At the DFT-r2SCAN level, a (001) slab of B1 HfN (4.5 Å film) shows an electron work function of 2.66 eV. In the lab, HfN (Fm-3m) shows a work function of 3.7 eV.

According to WC, a (111) slab of alpha-Fe (7.2 Å film) has a magnetic moment of 2.27 μB/atom.

According to rigid-ion Morse (force field), strontium calcium titanium oxide (SrCaTi2O6) (I-42m) has a mean atomic volume of 11.7 Å³ per atom.

At the GFN1-xTB (tight binding) level, SiGe7 (R3) shows an average DOS within approximately ±0.4 eV of the Fermi level of 0.137 states/eV per atom and a mixing energy relative to Ge and Si in the R-3 structure of -24.97 meV per atom.

At the DFT-PBEsol level, zincospiroffite (Zn2Te3O8) shows a mean atomic volume of 14.5 Å³ per atom. Experiment gives it a volume of 14.82 Å³/atom (diffraction).

At the MACE-MPA-0 (machine-learned potential) level, a neutral O interstitial in Hf2S (P63/mmc) (24-atom cell, Hf-rich) shows a formation energy E_f of -5.17 eV.

According to DFT-PBEsol, strontium magnesium aluminum antimonide (Sr3Mg5AlSb6) (C2/m) (far pair) has a shortest Al–Al distance of 6.229 Å.

At the PET-OMat-S (machine-learned potential) level, K6NbSbSe8 (R3) shows an aggregate shear-wave velocity VS of 1.497 km/s and an elastic-constant Debye temperature TD of 153.2 K.

At the DFT-PBEsol level, indium scandium zinc oxide (InScZnO4) (R3m) shows a lowest optical phonon frequency at Γ (imaginary shown as negative) of 79.98 1/cm.

At the WC level, lithium on the copper site in Co-Ni-Cu compound CoNiCu (P3m1) (25% Li) shows an average DOS within approximately ±0.4 eV of the Fermi level of 1.034 states/eV per atom, a spin polarization near the Fermi level of -62.32 %, a total magnetic moment per cell of 8.355 μ_B and a largest atomic spin magnetic moment of 1.570 μ_B.

At the DFT (LDA) level, a (110) slab of titanium vanadium silicide (TiVSi4) (F222) (8.1 Å film) (remark: doubtful: it includes the strain energy of another functional's geometry) shows a surface formation energy of 2.68 J/m^2.

At the DFT-PBE level, a neutral hydrogen vacancy in potassium magnesium hydride (KMgH3) (Pm-3m) (40-atom cell) shows a largest atomic spin magnetic moment of 0.034 μ_B.

At the DFT-PBE level, germanium on the silicon site (next to 2 Co and 2 Ni) in cobalt nickel silicide (CoNi2Si6) (Immm) (4.17% Ge) shows an average DOS within approximately ±0.4 eV of the Fermi level of 0.202 states/eV per atom.

At the SevenNet-l3i5+D3(BJ) (machine-learned potential) level, Y4AsO4Cl (P2/m) shows a polycrystalline shear modulus in the Voigt-Reuss-Hill approximation of 45.76 GPa, an E_VRH of 120.0 GPa and a Voigt-Reuss-Hill Poisson ratio ν_VRH of 0.312.

According to DFT (LDA), iron on the molybdenum site in WMoSe2Te2 (Pm) (1 in 4) has a total magnetic moment per cell of 1.977 μ_B and a largest atomic spin magnetic moment of 1.389 μ_B.

According to LAK, the (110) surface of BeTe (F-43m) (9.9 Å film) has an ionization potential (IP) of 5.41 eV.

At the DFT-PBEsol level, Al6S7 (P21/m) shows a mean atomic volume of 17.8 Å³ per atom.

At the DFT (LDA) level, a neutral Ge vacancy in Ta4GeC3 (P-43m) (64-atom cell, from the pure elements) shows a formation energy E_f of 1.83 eV.

According to DFT (LDA), Cu2InAlO4 (C2/m) has an electron band mass of 0.55 m₀.

According to DFT-PBEsol, a neutral indium-on-arsenic antisite (next to 1 Ga and 3 In) in InGa2As2Sb (P3m1) (24-atom cell) has an average DOS within approximately ±0.4 eV of the Fermi level of 0.169 states/eV per atom.

At the DFT-PBEsol level, a (0001) slab of Fe-Sn compound Fe3Sn (P6_3/mmc) (6.4 Å film) shows an electron work function of 4.67 eV.

According to DFT-HSE06, monoclinic HfO2 has a calculated largest gap near EF of 5.692 eV and a calculated electronic gap between occupied and empty levels of 5.692 eV. As measured, it has a band gap of 6.0 eV (monoclinic, approximate).

At the PBE0@PBE level, a neutral Ge interstitial in ilmenite-type ZnGeO3 (R-3) (40-atom cell) (remark: doubtful) shows a calculated largest gap near EF of 2.124 eV.

According to DFT-PBEsol, Sn substituting for Zn (site 1 of 2) in MgZn4O5 (C2/m) (1 in 12) has a unit-cell edge length a of 10.14 Å, a unit cell dimension b of 3.054 Å, a c of 7.485 Å, an average bond length at the dopant site (6 nearest neighbors) of 2.325 Å and a change in average atomic volume of 4.821 %.

According to DFT-PBEsol, a slab cut parallel to the (010) plane of iron telluride (FeTe2) (about 9 Å thick, with Se for the outermost Te) has a magnetic moment of 0.26 μB/atom.

At the DFT-PBEsol level, Au9Cd3SnPb2 (R3) shows an average DOS within approximately ±0.4 eV of the Fermi level of 0.304 states/eV per atom.

At the GFN1-xTB (tight binding) level, alpha-Sn (Fd-3m) shows a mean atomic volume of 34.4 Å³ per atom. Measurements on Sn (Fd-3m) find a volume of 34.19 Å³/atom (diffraction).

At the DFT-PBEsol level, a neutral Te vacancy in a sheet of Al4TeSeS2 (32-atom cell, from the pure elements) shows a formation energy E_f of 1.78 eV.

According to revPBE+D3(BJ), F substituting for O in alpha-SnO (P4/nmm) (1 in 16) has an average DOS within approximately ±0.4 eV of the Fermi level of 0.066 states/eV per atom.

According to PBE+D3, a (11-20) slab of Cd5SSe2Te2 (R3m) (6.7 Å film) (remark: doubtful: it includes the strain energy of another functional's geometry) has a surface formation energy of 0.41 J/m^2.

At the DFT-r2SCAN level, zirconium niobium carbide (Zr3NbC4) (R-3m) shows a unit-cell edge length a of 3.286 Å and a c of 32.27 Å.

According to PET-OMat-S (machine-learned potential), the Ni-Au-Cu-Sn compound Ni4AuCuSn2 (R-3m) has a second-order elastic constant C11 of 228.1 GPa, a second-order elastic constant C12 of 119.9 GPa, a second-order elastic constant C13 of 99.67 GPa, a second-order elastic constant C33 of 228.7 GPa and a second-order elastic constant C44 of 23.90 GPa.